Computed values

C14 SrMg2 by PET-OMAD-S (machine-learned potential) -> shear modulus (Hill average) 12.63 GPa, Young's modulus (Hill average) 32.32 GPa, elastic constant C11 42.11 GPa, elastic constant C12 16.99 GPa, elastic constant C13 14.35 GPa, elastic constant C33 44.44 GPa
hcp Cd in P63/mmc, +1.5% biaxial strain in the (10-10) plane, other dimensions held by RPBE+D3 -> mean Fermi velocity 11.60 10⁵ m/s, mean in-plane stress, positive in tension 1.184 GPa
Li3Ga2 in R-3m by RPBE (remark: doubtful: it includes the strain energy of another functional's geometry) -> formation energy -0.30 eV per atom
wurtzite SiGe, +2.4% (0001) biaxial strain by DFT-r2SCAN -> lattice constant a 3.997 Å, lattice constant c 6.417 Å, density 3.768 g/cm³, mean distance to the nearest neighbour 2.422 Å, shortest distance from Ge to its first shell of neighbours 2.422 Å, longest distance from Ge to its first shell of neighbours 2.438 Å
InAl2AsSb2 in I-4m2 by DFT-PBEsol -> density 4.708 g/cm³, mean distance to the nearest neighbour 2.614 Å, lattice constant a 4.334 Å, lattice constant c 18.30 Å, mean distance from the In site to its 4 nearest neighbours 2.774 Å
α-Zr2N2S, +2% biaxial strain parallel to (0001), zero out-of-plane strain by mBJ -> computed smallest direct gap 2.177 eV
hexagonal NiSb, at a pressure of 5 GPa by DFT-PBEsol -> density of states within about 0.2 eV of the Fermi level 0.473 states/eV per atom, Drude plasma energy (mean over directions) 6.482 eV, Drude plasma energy (in the basal plane) 6.667 eV, Drude plasma energy (along c) 6.097 eV, resistivity times mean free path, ρλ (mean over directions) 9.821 10⁻¹⁶ Ω m², resistivity times mean free path, ρλ (in the basal plane) 9.560 10⁻¹⁶ Ω m²
Li2CN2 in I4/mmm, -3% (001) biaxial strain by DFT-HSE06 -> computed smallest direct gap 5.041 eV
NaNS3 in R-3c by DFT-PBEsol -> lowest optical phonon at the zone centre (negative if imaginary) -52.00 cm⁻¹
InGaAlAs3 in Imm2 by PET-OMAD-S (machine-learned potential) -> shear modulus (Hill average) 30.32 GPa, Young's modulus (Hill average) 78.05 GPa, Poisson's ratio (Hill average) 0.287, Vickers hardness (empirical estimate) 4.578 GPa, longitudinal speed of sound in a polycrystal 4.543 km/s, transverse speed of sound in a polycrystal 2.482 km/s
W2AlN in P63/mmc by PET-OMAD-S (machine-learned potential) -> formation energy -0.11 eV per atom
alpha-AlH3, at a pressure of 15 GPa by DFT-PBEsol -> change in volume -20.65 %
Mg2Si in Fm-3m, -0.75% (001) biaxial strain by DFT (LDA) -> volume 20.2 Å³ per atom; vs experiment: unstrained Mg2Si (Fm-3m): volume 21.22 Å³/atom (diffraction)
IrS2 in P4_2/mnm by SevenNet-0 (machine-learned potential) -> formation energy -0.32 eV per atom; vs experiment: IrS2 (Pnma): formation enthalpy -34.6 kcal/mol (298 K)
CuAu-I GaAlAs2 by HSE06@PBE -> computed smallest direct gap 1.845 eV
rock salt NaCl by DFT-PBEsol -> density 2.217 g/cm³, mean distance to the nearest neighbour 2.797 Å, lattice constant a 5.595 Å, mean distance from the Cl site to its 6 nearest neighbours 2.797 Å; vs experiment: density 2.17 g/cm³ (halite, 298 K), a = 5.64 Å (298 K)
delta-Al3Ni2 by DFT-PBE -> volume 13.9 Å³ per atom
TiMoN in I4_1md by MACE-MPA-0 (machine-learned potential) -> bulk modulus 235 GPa
AlGaP2 in R3m by DFT-PBEsol -> transverse speed of sound in a polycrystal 3.891 km/s, elastic Debye temperature 472.2 K
Li8SeS3 in Pm-3m by DFT-PBEsol -> mean electronic relative permittivity 4.083, mean lattice thermal conductivity at 300 K 7.488 W/(m K), mean lattice thermal conductivity at 300 K with a single isotope of each element 7.820 W/(m K), long-wavelength refractive index (mean over directions) 2.021, birefringence (extraordinary less ordinary index) 0.000
cubic BAs by PBE+D3 -> computed band gap 1.24 eV; vs experiment: band gap 1.82 eV (zincblende)
cassiterite (SnO2) by r2SCAN+D3(BJ) -> computed smallest direct gap 1.705 eV; vs experiment: band gap 3.6 eV (300 K, optical)
rock salt ScSb in Fm-3m by DFT-r2SCAN -> phonon-limited resistivity at 300 K 16.6 μΩ cm
zinc-blende BeSe in F-43m, at 8 GPa by DFT-PBEsol -> shear modulus (Hill average) 59.16 GPa, Young's modulus (Hill average) 150.5 GPa, elastic constant C11 163.9 GPa, elastic constant C12 82.88 GPa, elastic constant C44 76.26 GPa
LuRu2Si2 in I4/mmm by DFT (LDA) -> formation energy -0.86 eV per atom
BaAg2As2 in I4/mmm, constrained to the BaPd2As2 lattice by PET-OMat-S (machine-learned potential) -> lowest optical phonon at the zone centre (negative if imaginary) -44.63 cm⁻¹
Hf2ZrC2N in P-3m1 by DFT-PBE -> volume 12.5 Å³ per atom
NiB in Cmcm by DFT-PBEsol -> phonon-limited resistivity at 300 K 10.2 μΩ cm; vs experiment: resistivity 50 μΩ cm (298 K)
K2CaMgF6 in Fm-3m by DFT-PBEsol -> static dielectric constant 12.4
Al3BP4 in P-43m by DFT-PBEsol -> highest zone-centre vibration of the computed cell 581.2 cm⁻¹, energy of mixing from BP and AlP in the F-43m structure 159.1 meV/atom
TiTaNbC3 in I4mm by DFT-PBEsol -> formation energy -0.78 eV per atom
ScAlN2 in P4/mmm, uniaxially strained by +3.6% along [110] by DFT (LDA) -> electron effective mass 0.21 electron masses